DFT results

1. monoclinic CdMnSe₂ (#8), under biaxial strain of +0.8% in the (001) plane: DFT (r2SCAN) net magnetization 0.00 μ_B/atom
2. Mn3Si (P63/mmc), on the lattice of Mn3Ge: DFT (LDA) net magnetization 0.46 μ_B/atom
3. tetragonal CeBiTe (#129): DFT (r2SCAN) (remark: doubtful: the cells may be in different spin or electronic states, so their differences needn't come from the stated change) net magnetization 0.26 μ_B/atom
4. tetragonal Ni₈Si (#139): optB88-vdW net magnetization 0.25 μ_B/atom
5. CrPt (P4/mmm), -1% uniaxial strain along [001]: DFT (r2SCAN) net magnetization 0.00 μ_B/atom
6. fcc nickel, -0.75% uniaxial strain parallel to [111]: DFT-PBEsol net magnetization 0.60 μ_B/atom; vs experiment: unstrained Ni (Fm-3m): saturation moment per atom = 0.6 μB (bulk)
7. rhombohedral PtNi (#166), opposite spins on successive (112̄0) layers: DFT-PBEsol net magnetization 0.00 μ_B/atom; vs experiment: Ni0.5Pt0.5 (alloy, Fm-3m): saturation moment per atom = 0.22 μB (average moment per atom)
8. trigonal Sr₃Fe₂SnS₉ (#164): DFT (r2SCAN) net magnetization 0.50 μ_B/atom
9. tetragonal Ru₇Ir (#123): vdW-DF-C09 net magnetization 0.45 μ_B/atom
10. tetragonal UIr₂Ge₂ (#139): v2-sregTM (remark: not the ground state) net magnetization 0.50 μ_B/atom
11. monoclinic CrTa₄NbSi₆ (#10): DFT (LDA) net magnetization 0.18 μ_B/atom
12. K2VBr6 (Fm-3m), spins alternating (001) planes: vdW-DF-cx net magnetization 0.00 μ_B/atom
13. orthorhombic Sc₃Mn₂IrSnGe₂ (#38), +4.5% uniaxial strain parallel to [010]: rMS-RPBEl net magnetization 0.75 μ_B/atom
14. triclinic C₁₀H₂₄Cu₂N₄O₈ (#2), pressure: 2 GPa: rev-vdW-DF2+U (remark: not the ground state) net magnetization 0.04 μ_B/atom
15. ScFeSb (P63mc), spins alternating (0001) planes: DFT-PBEsol net magnetization 0.00 μ_B/atom
16. orthorhombic NpPt (#63): hybrid DFT (HSE06) net magnetization 2.13 μ_B/atom
17. trigonal Ti₂Ru (#164): DFT-PBEsol net magnetization 0.25 μ_B/atom
18. C4H12Br4FeP (F-43m), +1% biaxial strain in the (001) plane: TASK net magnetization 0.23 μ_B/atom
19. Mn5HgS4Se2 (P3m1), on the lattice of Cd5HgS4Se2: DFT-PBEsol net magnetization 2.08 μ_B/atom
20. orthorhombic Mn₂Rh₄NiPd (#65): SCAN+rVV10 net magnetization 0.90 μ_B/atom
21. orthorhombic CoNi₃Cu₄ (#35): r2SCAN+rVV10 net magnetization 0.44 μ_B/atom
22. cubic VIrCoSn (#216): DFT (r2SCAN) net magnetization 0.75 μ_B/atom
23. tetragonal BeMnTe₂ (#122), with the lattice vectors of BeZnTe₂: DFT-PBEsol net magnetization 1.24 μ_B/atom
24. tetragonal FeAgO₄ (#82): MN15-L net magnetization 0.20 μ_B/atom